Simulation summary

B3 magnesium monoxide | r2SCAN+rVV10 | magnetic moment 0.00 μB per atom
TiNb2C3 in C2/m | PBEsol | B0 303 GPa
Li3Ir2In3 in R3m | r2SCAN | formation energy from the elements -0.39 eV atom⁻¹
ScRh6Ge4 in P-6m2 | r2SCAN | electrical resistivity of a square nanowire 8 nm wide at 300 K (r2SCAN, with any SOC correction) 48.5 uOhm cm | r2SCAN Drude scattering time τ of electrons at 300 K, including any SOC correction 13.8 fs | phonon-limited resistivity at 77 K from the Ziman formula (r2SCAN, including any spin-orbit correction) 6.85 uOhm cm | Drude plasma frequency from r2SCAN, SOC-corrected where applicable 2.98 eV | temperature coefficient of the phonon-limited resistivity at 300 K (r2SCAN, with any spin-orbit correction) 0.357 % per K | ρ_max/ρ_min over directions (r2SCAN, SOC-corrected where applicable) 1.76
La3SbSe2 in Immm | r2SCAN, for the best-conducting or the mean polarisation (remark: above a zero of ε1 at 1.49 eV that is too damped to count) | Epl of the lowest plasmon mode (best-conducting or average polarization) 11.26 eV
Y2GaSe in Cmcm | r2SCAN | B0 78 GPa
ruthenium tetraphosphide in P21/c | r2SCAN | atomic volume 15.8 Å³ per atom [measured: RuP4 (P-1): volume 15.44 Å³/atom (diffraction)]
CdFeO4 in P2/c | r2SCAN | calculated density 5.71 g cm⁻³ | formation energy ΔEcp relative to the most competing phases 176 meV/atom | cohesive energy 3.82 eV atom⁻¹
Zn2SnSiSb4 in I-4, temperature: 300, mass of: Zn, mass: 227.0 | Boltzmann equation in r2SCAN, with Zn's mass set to 227 | off-diagonal share of the phonon thermal conductivity at 300 K from r2SCAN Boltzmann transport with one atomic species assigned a different mass 0.65 % | Γ_4ph/Γ_total of heat-carrying phonons at 300 K (r2SCAN, BTE, mass of one element changed) 9.8 % | mean free path above which phonons carry half of the heat at 300 K (Boltzmann transport equation, r²SCAN, altered mass for one element) 414.5 nm | κL along a at 300 K (BTE, r2SCAN, one element's mass modified) 6.38 W/(m·K) | b-direction κph at 300 K from the Peierls–Boltzmann equation at the r²SCAN level, with one element assigned a different atomic mass 6.38 W/(m·K) | κL along c at 300 K (r2SCAN BTE, mass of one atomic species changed) 6.11 W/(m·K)
LiSi2N3 in Cmc21 | r2SCAN with independent particles and G0W0's gap, at long wavelengths | long-wavelength birefringence in the independent-particle approximation 0.023 | index of refraction n(λ → ∞) at the independent-particle level 1.91
CaHg2Se2S in Cmc21 | r2SCAN+rVV10 | shear modulus G 7 GPa | Young's modulus of elasticity 20 GPa
scandium sesquiselenide in Pnma, (010) surface plane | r2SCAN+rVV10 (remark: may be polar) | surface energy per unit area 0.87 J/m^2
sodalite-type C4A3 | the Bethe-Salpeter equation (on r2SCAN's bands) | BSE binding energy of the lowest singlet exciton 1.170 eV | E(S1) − E(T1) 247.9 meV | lowest bright exciton oscillator strength for optimally polarised light 0.82 per nm³ | total oscillator strength of the first bright excitonic transition 0.82 per nm³ | offset above S1 of the lowest singlet exciton that is not optically dark 0.000 meV | energy separation from S1 to the first bright excitonic state 0.000 meV
ZrSe2S in P21/m, (001) surface | r2SCAN+rVV10 | E_vac − E_VBM 5.90 eV
ScGaO3 in C2/m | PBEsol | calculated lowest direct bandgap 3.46 eV
Li2SrSiO4 in P3121 | r2SCAN | calculated VBM–CBM gap 5.38 eV